First-principles data

According to GGA-PBEsol, PbSnTe2 [R-3m] has a GH of 29.36 GPa, a polycrystalline Young's modulus (Hill) of 72.59 GPa, a c11 of 83.48 GPa, a c12 of 18.73 GPa and a c13 of 35.06 GPa.
At the MACE-MPA-0 (machine-learned potential) level, TaVW2 [P4/mmm] shows a GH of 90.01 GPa, a polycrystalline Young's modulus (Hill) of 244.2 GPa, a c11 of 393.0 GPa, a c12 of 255.4 GPa, a c13 of 202.5 GPa and a c33 of 444.2 GPa.
At the PET-OMAD-S (machine-learned potential) level, Zn2SeO [P-4m2] shows a GH of 29.20 GPa, a polycrystalline Young's modulus (Hill) of 79.15 GPa, a maximum zone-centre vibrational frequency of the computational cell of 398.1 cm^-1, a Poisson's ratio (Voigt–Reuss–Hill average) of 0.355, a vL (polycrystal) of 4.767 km/s and a transverse acoustic velocity vT in polycrystalline form of 2.260 km/s.
According to PET-OMAD-S (machine-learned potential), niobium phosphide (NbP) [P-6m2] has a GH of 101.1 GPa, a polycrystalline Young's modulus (Hill) of 254.4 GPa, a c11 of 240.7 GPa, a c12 of 106.0 GPa, a c13 of 144.5 GPa and a c33 of 355.1 GPa.
At the GGA-PBEsol level, bromellite (beryllium oxide) (-0.5% isotropic strain within the (0001) plane) shows a GH of 155.8 GPa, a polycrystalline Young's modulus (Hill) of 379.9 GPa, a c11 of 451.1 GPa, a c12 of 135.6 GPa and a c13 of 92.82 GPa. Measurements on unstrained BeO (P63mc) find a Young's modulus of 345 GPa (sintered ceramic) and a C13 of 88.48 GPa (single crystal). Measurements on unstrained BeO (bromellite, P63mc) find a shear modulus of 161.8 GPa (ultrasonic) and a C11 of 470 GPa (298 K). Measurements on unstrained BeO (wurtzite, P63mc) find a C12 of 126.5 GPa (298 K, ultrasonic).
According to MACE-MPA-0 (machine-learned potential), HfTaSi [Ima2] has a GH of 93.33 GPa, a polycrystalline Young's modulus (Hill) of 240.3 GPa, a Poisson's ratio (Voigt–Reuss–Hill average) of 0.288, a vL (polycrystal) of 5.033 km/s, a transverse acoustic velocity vT in polycrystalline form of 2.748 km/s and an elastic-constant Debye temperature TD of 352.4 K.
According to GGA-PBEsol, ordered Sn0.25Si0.75 [P3m1] (+2% isotropic strain within the (0001) plane) has a GH of 40.81 GPa, a polycrystalline Young's modulus (Hill) of 100.8 GPa, a c11 of 116.1 GPa, a c12 of 38.51 GPa, a c13 of 26.40 GPa and a c33 of 157.9 GPa.
At the PET-OMat-S (machine-learned potential) level, CoCuAl2 [Fm-3m] shows a GH of 61.29 GPa, a polycrystalline Young's modulus (Hill) of 161.2 GPa, a c11 of 180.0 GPa, a c12 of 127.4 GPa, a c44 of 106.8 GPa and a Poisson's ratio (Voigt–Reuss–Hill average) of 0.315.
According to PET-OMat-S (machine-learned potential), TaRuRhAl [P4mm] has a GH of 70.80 GPa, a polycrystalline Young's modulus (Hill) of 191.0 GPa, a c11 of 282.0 GPa, a c12 of 150.6 GPa, a c13 of 190.4 GPa and a c33 of 269.0 GPa.
According to GGA-PBE, antifluorite lithium sulfide [Fm-3m] has a GH of 33.08 GPa, a polycrystalline Young's modulus (Hill) of 78.07 GPa, a c11 of 84.21 GPa, a c12 of 18.89 GPa, a c44 of 33.36 GPa and a Poisson's ratio (Voigt–Reuss–Hill average) of 0.180.
According to GGA-PBEsol, ordered In0.5Ga0.5N [R3m] (-0.5% strain applied along the [0001] axis) has a GH of 69.74 GPa, a polycrystalline Young's modulus (Hill) of 182.3 GPa, a c11 of 263.7 GPa, a c12 of 102.2 GPa and a c13 of 91.91 GPa.
At the GGA-PBEsol level, ordered AlP0.5As0.5 [P3m1] shows a GH of 41.14 GPa, a polycrystalline Young's modulus (Hill) of 105.2 GPa, a c11 of 140.0 GPa, a c12 of 55.37 GPa and a c13 of 40.64 GPa.
According to DFT-LDA, ordered In0.5Al0.5N [R-3m] has a GH of 142.9 GPa, a polycrystalline Young's modulus (Hill) of 354.5 GPa, a c11 of 434.2 GPa, a c12 of 140.5 GPa and a c13 of 100.7 GPa.
According to GGA-PBEsol, Ga2AlBN4 [P-42m] (+0.75% biaxial strain in the (001) plane) has a GH of 138.8 GPa, a polycrystalline Young's modulus (Hill) of 344.0 GPa, a c11 of 355.6 GPa, a c12 of 146.7 GPa and a c13 of 164.0 GPa.
According to GGA-PBEsol, zinc-blende InSb [F-43m] (at 4 GPa) has a GH of 20.78 GPa, a polycrystalline Young's modulus (Hill) of 56.03 GPa, a c11 of 79.04 GPa, a c12 of 52.67 GPa, a c44 of 28.20 GPa and a Poisson's ratio (Voigt–Reuss–Hill average) of 0.348. In experiments on InSb (F-43m) at ambient pressure, the shear modulus is 22.1 GPa (isotropic average of measured elastic constants) and the Poisson's ratio is 0.298 (isotropic average of measured elastic constants). In experiments on InSb (ZnS type, F-43m) at ambient pressure, the C12 is 36.7 GPa (single crystal, adiabatic). In experiments on InSb (cubic, F-43m) at ambient pressure, the C44 is 30.2 GPa (single crystal, 298 K). In experiments on InSb (zincblende, F-43m) at ambient pressure, the Young's modulus is 61.9 GPa (isotropic polycrystal average) and the C11 is 67 GPa (single crystal, 298 K, adiabatic).
According to EAM (force field), TiTaW2 [P4mm] has a GH of 98.20 GPa, a polycrystalline Young's modulus (Hill) of 255.4 GPa, a c11 of 321.9 GPa, a c12 of 163.3 GPa, a c13 of 166.8 GPa and a c33 of 286.1 GPa.